First-principles data

Crystal & Symmetry & Case & Theory & Calculated band gap E$_{g}$ [eV] & measured \\
\hline
MgAl2Se4 & I-42m & - & LC-ωPBE & 7.88 & - \\
SrYPb$_{4}$ & I-4m2 & - & HISS & 0.00 & - \\
Sn$_{3}$SSe$_{5}$ & R3 & - & HSE06+D3(BJ) & 1.26 & Sn3SSe5 (alloy, P-3m1): optical gap 1.41 eV (300 K, piezoreflectance) \\
GeHfO$_{3}$ & P2$_{1}$/m & - & MN15-L & 2.42 & - \\
LiGaO2 & I-42d & - & r2SCAN+D3(BJ) & 4.06 & LiGaO2 (Pna21): band gap 5.6 eV (powder, optical band gap) \\
TiNbMoCu & F-43m & (001) plane strained biaxially by +0.5% & HSE06 & 0.00 & - \\
Sc2AuO2 & I4/mmm & - & OFR2 & 0.00 & - \\
AgCuTlInS$_{4}$ & I-4 & - & SCAN & 0.00 & - \\
RuRhP & F-43m & - & AM05 & 0.00 & - \\
Au$_{2}$NaKTe$_{2}$ & P$\bar{3}$m1 & cell parameters taken from KNaAg$_{2}$Te$_{2}$ & HSE06 & 0.00 & - \\
VCu3 & Pm-3m & - & OFR2 & 0.00 & - \\
Ba$_{4}$Sb$_{3}$AsO$_{14}$ & C2/m & - & DD-RSH-CAM & 4.13 & - \\